{"formula": "L12 ScAl3", "sg": "Pm-3m", "xc": "DFT-PBE", "average volume per atom [Å³/atom]": 17.3}
{"formula": "CdHgTe2", "sg": "P4/mmm", "case": "+1.5% uniaxial strain along [001], other dimensions held", "xc": "DFT-PBE", "density of states within about 0.2 eV of the Fermi energy [states/eV per atom]": 0.468}
{"formula": "FeCoB2", "sg": "Pmc21", "case": "-3.6% biaxial strain in the (001) plane", "xc": "SCAN", "net magnetization [μB/atom]": 0.32}
{"formula": "Fe₂Co₃Ni₃", "sg": "P4mm, #99", "xc": "DFT-PBEsol", "density of states within about 0.2 eV of the Fermi energy [states/eV per atom]": 0.811, "spin polarization P close to the Fermi level [%]": -53.49, "maximum spin magnetic moment on a single atom [Bohr magnetons]": 2.666}
{"formula": "Hf₂GeSiTe₂", "sg": "P4̄m2, #115", "case": "(001)-plane biaxial strain: +1%", "xc": "optB88-vdW", "remark": "doubtful", "density of states within about 0.2 eV of the Fermi energy [states/eV per atom]": 0.115}
{"formula": "Ga₄Se₃S", "sg": "P3m1, #156", "case": "P3m1 ordering, 0% unlike pairs", "xc": "PET-MAD-S 1.6+D3(BJ) (machine-learned potential)", "energy relative to the P3m1 ordering with 17% unlike pairs [meV per atom]": -0.496}
{"formula": "InAlNSb", "sg": "P3m1", "case": "+1% uniaxial strain along [0001]", "xc": "DFT-PBE", "remark": "without LO-TO splitting", "highest Γ-point phonon frequency [cm^-1]": 639}
{"formula": "BaCdPF", "sg": "P4/nmm, #129", "case": "(001)-plane biaxial strain: +1.5%", "xc": "DFT (LDA)", "a-axis length [Å]": 4.317, "length of lattice vector c [Å]": 9.054, "crystal density [g/cm³]": 5.900, "average nearest-neighbor distance ⟨dNN⟩ [Å]": 2.632, "smallest first-neighbour distance of cadmium [Å]": 2.675, "longest Cd bond length in the first coordination shell [Å]": 3.052, "expt.": "unstrained BaCdPF (P4/nmm): a = 4.33 Å (powder)"}
{"formula": "Li₂HfWS₆", "sg": "R3, #146", "xc": "mBJ", "remark": "doubtful", "me* [m₀]": 1.34}
{"formula": "Al2Se2Te", "case": "sheet", "xc": "DFT-PBE", "density of states within about 0.2 eV of the Fermi energy [states/eV per atom]": 0.211}
{"formula": "HfOs", "sg": "Pm3̄m, #221", "xc": "PET-OMat-S (machine-learned potential)", "average volume per atom [Å³/atom]": 17.3, "expt.": "volume 16.99 Å³/atom (diffraction)"}
{"formula": "Pb₂TiSnO₆", "sg": "I4mm, #107", "case": "(001)-plane biaxial strain: +1.6%", "xc": "DFT (LDA)", "me* [m₀]": 0.30}
{"formula": "HfTiW2Mo2", "sg": "Imm2", "xc": "PET-MAD-S 1.6 (machine-learned potential)", "lowest optical-branch frequency at the BZ center (negative for an imaginary mode) [cm^-1]": 129.6}
{"formula": "GeBi₂Te₄", "case": "atomically thin sheet", "xc": "DFT-PBE", "calculated bandgap [eV]": 0.33}
{"formula": "rutile-type ZrO2", "sg": "P42/mnm", "xc": "DFT-PBE", "average volume per atom [Å³/atom]": 13.1, "expt.": "ZrO2 (P21/c): volume 11.70 Å³/atom (diffraction)"}
{"formula": "Ag₃CuNi₂Sn₂", "sg": "Pm, #6", "xc": "DFT-PBEsol", "average volume per atom [Å³/atom]": 15.5}